Simulation summary

Compound, Space group, Case, experimental value, Functional, Remark, Result
AlAs4Ga2In, "P-4m2, no. 115", under uniaxial strain of -1.2% in the [100] direction, -, GW (G₀W₀@PBE), -, calculated direct band gap 1.099 eV
InGa3N2Sb2, R3m, -, -, DFT-PBE, -, density of states within about 0.2 eV of the Fermi energy 0.217 states/eV per atom
MoS4Ti, "P-6m2, no. 187", -, -, GFN1-xTB (tight binding), doubtful: it relaxed to a cell whose proportions differ from the given one's by over 8%, average volume per atom 17.6 Å³ per atom
F6LaLu, "P2/m, no. 10", -, -, DFT-PBE, without LO-TO splitting, highest Γ-point phonon frequency 444 cm-1
CdCu2S2SnTe2, "Fmm2, no. 42", +3% biaxial strain parallel to (001), -, DFT-PBEsol, -, E(ε) − E(0) 8.439 meV/atom; average in-plane stress (tensile positive) 1.761 GPa
Sr3HfTi2O9, P4/mmm, +1% biaxial strain in the (100) plane, -, SevenNet-0 (machine-learned potential), -, average volume per atom 13.1 Å³ per atom
rock-salt RbH, Fm-3m, -, "band gap = 4.91 eV (powder, optical transmission)", HSE06@PBE, -, calculated band gap 3.82 eV
TiNb2N3, C2/m, Immm order, -, PET-MAD-S 1.6 (machine-learned potential), -, energy relative to the C2/m ordering -2.536 meV/atom
Co4HfSi4Zr, "Cmmm, no. 65", under uniaxial strain of -1.5% in the [010] direction, -, AM05, -, density of states within about 0.2 eV of the Fermi energy 0.565 states/eV per atom
AlGaIn2S6, "P-6m2, no. 187", -, -, GW (G₀W₀@PBE), -, calculated band gap 0.90 eV
S2Te3Zn5, "R3m, no. 160", under uniaxial strain of -0.75% in the [1-100] direction, -, DFT-PBEsol, -, calculated band gap 0.26 eV
Hf2N6TiZr3, "P3m1, no. 156", -3.6% biaxial strain parallel to (0001), -, PW91, -, calculated band gap 0.00 eV
Al9Ta2W, "Fmmm, no. 69", -, -, MACE-MPA-0 (machine-learned potential), -, average volume per atom 15.0 Å³ per atom
CNNbV, "P3m1, no. 156", -1.5% biaxial strain parallel to (11-20), -, DFT-PBEsol, -, density of states within about 0.2 eV of the Fermi energy 0.516 states/eV per atom; mean Fermi velocity ⟨vF⟩ 3.624 10⁵ m/s
CaO2Zn, "P-4m2, no. 115", -1.5% biaxial strain parallel to (001), -, MACE-MPA-0+D3(BJ) (machine-learned potential), -, average volume per atom 13.3 Å³ per atom
MgCo2O3, Imm2, -, -, DFT-PBEsol, not the ground state, magnetic moment 1.00 μB/atom
GeSSe3Sn, "Pm, no. 6", -, -, r²SCAN+D3(BJ), -, calculated direct band gap 0.403 eV
H3O9P3Sc2, "P6_3/m, no. 176", -, -, HSE03, -, calculated band gap 6.38 eV
A-type scandium oxide, -, -, Sc2O3 (Ia-3): bulk modulus = 154 GPa, PET-OMat-S+D3(BJ) (machine-learned potential), -, compression modulus 178 GPa
AlAs8In7, "Pmm2, no. 25", +3% biaxial strain parallel to (001), -, PET-OMAD-S (machine-learned potential), -, E(ε) − E(0) 10.51 meV/atom; average in-plane stress (tensile positive) 1.942 GPa
21R-SiC, R3m, +1% biaxial strain in the (0001) plane, "SiC (6H, P63mc): hole mass = 1 m_e (p-type, Hall measurements)", DFT-PBEsol, -, hole eff. mass (directional harmonic avg.) 0.616 m_0; E(ε) − E(0) 3.714 meV/atom; average in-plane stress (tensile positive) 5.713 GPa
Ti5NiBSi2, Amm2, -, -, DFT-PBEsol, -, unit-cell edge length a 3.325 Å; length of lattice vector b 11.27 Å; unit cell dimension c 6.475 Å; theoretical density 4.997 g/cc; nearest-neighbor distance averaged over all atoms 2.377 Å; minimum first-shell distance around B 2.112 Å
CaZn2Ga2, P4/nmm, -, -, DFT-PBE, -, theoretical density 5.278 g/cc; nearest-neighbor distance averaged over all atoms 2.673 Å; unit-cell edge length a 4.197 Å; unit cell dimension c 11.08 Å; avg. NN distance at the Ca site (16 neighbors) 3.346 Å
GeO4Si, "Cmmm, no. 65", +3% biaxial strain parallel to (001), -, DFT-PBE, -, E(ε) − E(0) 16.32 meV/atom; average in-plane stress (tensile positive) 8.923 GPa
AlGaO6Sc2, "P-6m2, no. 187", -2% biaxial strain parallel to (0001), -, DFT (LDA), -, conduction-band effective mass 0.60 m_0
AuCuIn, "Imma, no. 74", -, -, PET-MAD-S 1.6 (machine-learned potential), -, heat of formation -0.04 eV/atom
Ti4SeS7, -, "sheet, +0.75% uniaxial strain along a shortest lattice vector", -, DFT-PBEsol, "doubtful: the cells may differ in a second way, such as a distortion that only some of them made, so their differences needn't come from the stated change", nearest-neighbor distance averaged over all atoms 2.382 Å; minimum first-shell distance around Se 2.481 Å; distance from Se to its farthest first-shell neighbor 2.587 Å; in-plane strain perpendicular to the loading direction -0.241 %
HfZrSi2O8, C222, -0.5% uniaxial strain along [100], -, PET-OMAD-S (machine-learned potential), -, lowest optical phonon frequency at Γ (imaginary shown as negative) 101.9 cm-1
1T-SnSe2, P-3m1, -2.25% uniaxial strain along [0001], SnSe2 (P-3m1): band gap = 1.0 eV (n-type), hybrid DFT (HSE06), -, calculated band gap 0.71 eV
NbPtSe4, "P2/m, no. 10", -, -, rVV10, -, heat of formation -0.44 eV/atom
LaPtZnGa, R3m, -, -, PET-OMAD-S (machine-learned potential), -, heat of formation -0.74 eV/atom
Ge3Pb2Sn7, "P3m1, no. 156", -, -, MACE-MPA-0 (machine-learned potential), -, average volume per atom 33.6 Å³ per atom